First-principles data

## titanium nitride fluoride (space group Pmmn, #59)
HSE06 results
volume per atom: 12.7 Å3/atom

## Rb2U3O10 (space group I4/mmm, #139)
r2SCAN+U results
volume per atom: 15.3 Å3/atom

## K2TiN2 (space group Ibam), no spin
r2SCAN+rVV10 results
volume per atom: 18.1 Å3/atom

## Cs5Rb3Ca4Cl16 (space group Pmc21, #26), no spin
r2SCAN+rVV10 results
volume per atom: 34.3 Å3/atom

## Pb2HfSe4 (space group Pbam, #55)
HSE06+D3 results
volume per atom: 26.5 Å3/atom

## TlAg3O3 (space group P2/c, #13)
r²SCAN results
volume per atom: 16.0 Å3/atom

## ZrIr (space group Cmcm, #63)
PBE results
volume per atom: 18.5 Å3/atom
experimental value: ZrIr (Pm-3m): volume = 18.26 Å³/atom (diffraction)

## CuGaSi2P4 (space group I-4, #82)
r2SCAN+rVV10 results
volume per atom: 18.2 Å3/atom